DFT results

| Formula | Symmetry | Theory | Remark | Result | expt. |
|---|---|---|---|---|---|
| Pt<sub>3</sub>CaO<sub>6</sub> | #65 | HSE06 | - | calculated least direct gap 1.11 eV; calculated band gap with spin-orbit coupling 1.03 eV | - |
| Hg3CdSe4 | Pmn21 | r²SCANh | - | calculated least direct gap 0.28 eV; density 7.34 g/cm³; energy above competing phases 6 meV/atom | - |
| CuPN2 | I-42d | HSE06 | - | calculated least direct gap 3.64 eV | - |
| Rh<sub>2</sub>ZnO<sub>4</sub> spinel | - | HSE06 | - | calculated least direct gap 2.92 eV; density 7.26 g/cm³; energy above competing phases -84 meV/atom | band gap 2.1 eV (normal spinel, approximate value, ligand-field gap) |
| In<sub>6</sub>Se<sub>7</sub> | #11 | HSE06 | - | calculated least direct gap 0.32 eV; calculated band gap with spin-orbit coupling 0.31 eV | smallest direct gap 0.77 eV (300 K, microthermoreflectance), band gap 0.77 eV (20 K, microtransmittance) |
| Ge<sub>38</sub>Sb<sub>7</sub>AsI<sub>8</sub> | #146 | HSEsol | - | calculated least direct gap 1.81 eV; calculated band gap with spin-orbit coupling 1.66 eV; density 6.21 g/cm³; energy above competing phases 1 meV/atom | - |
| ZrSe<sub>3</sub> | #11 | rev-vdW-DF2 | - | calculated least direct gap 0.45 eV | - |
| Sr<sub>5</sub>SeS<sub>4</sub> | #139 | HSE06 | - | calculated least direct gap 3.33 eV | - |
| YCsSe<sub>2</sub> | #166 | HSE06 | - | calculated least direct gap 3.43 eV; calculated band gap with spin-orbit coupling 2.48 eV | - |
| SnCd<sub>2</sub>GeP<sub>4</sub> | #82 | HSE06 | - | calculated least direct gap 1.47 eV | - |
| SnCdAg<sub>2</sub>Te<sub>3</sub>Se | #8 | HSE06 | - | calculated least direct gap 0.57 eV | - |
| TaNbO4 | I41 | HSE06 | - | calculated least direct gap 1.50 eV | - |
| BaHoAgS3 | C2/m | HSE06 | 4f levels left out | calculated least direct gap 1.92 eV; calculated band gap with spin-orbit coupling 1.85 eV | - |
| Ag<sub>2</sub>Sr<sub>5</sub>O<sub>8</sub> | #139 | HSE06 | - | calculated least direct gap 2.33 eV; calculated band gap with spin-orbit coupling 2.31 eV | - |
| InAgSiS<sub>4</sub> | #82 | HSE06 | - | calculated least direct gap 3.25 eV; calculated band gap with spin-orbit coupling 2.90 eV | - |
| Sr2MgWO6 | Fm-3m | HSE06 | - | calculated least direct gap 4.40 eV; calculated band gap with spin-orbit coupling 4.31 eV | Sr2MgWO6 (I4/m): optical gap 3.6 eV (at room temperature, from the onset of optical absorption) |
| Ta<sub>6</sub>Ca<sub>4</sub>O<sub>19</sub> | #197 | HSE06 | - | calculated least direct gap 4.32 eV; calculated band gap with spin-orbit coupling 4.33 eV | - |
| Mg<sub>5</sub>CaP<sub>4</sub> | #164 | HSE06 | - | calculated least direct gap 2.79 eV; density 2.32 g/cm³; energy above competing phases 18 meV/atom | - |
| ZnLi<sub>2</sub>SiTe<sub>4</sub> | #121 | HSE06 | - | calculated least direct gap 1.82 eV; calculated band gap with spin-orbit coupling 1.56 eV | - |
| Mg<sub>5</sub>Te<sub>4</sub>S | #82 | HSE06 | - | calculated least direct gap 3.30 eV | - |
| ZnCdS<sub>2</sub> | #115 | HSE06 | - | calculated least direct gap 2.52 eV; calculated band gap with spin-orbit coupling 2.49 eV; density 4.45 g/cm³; energy above competing phases 18 meV/atom | - |
| Cs<sub>2</sub>AsCl<sub>5</sub> | #107 | HSE06 | - | calculated least direct gap 4.31 eV | - |
| Mo<sub>2</sub>SeS<sub>3</sub> | #187 | HSE06 | - | calculated least direct gap 1.25 eV; calculated band gap with spin-orbit coupling 1.12 eV | Mo2SeS3 (alloy, P63/mmc): optical gap 1.79 eV (1 layer, photoluminescence) |
| In2Se2S | I41md | HSE06 | - | calculated least direct gap 2.35 eV | - |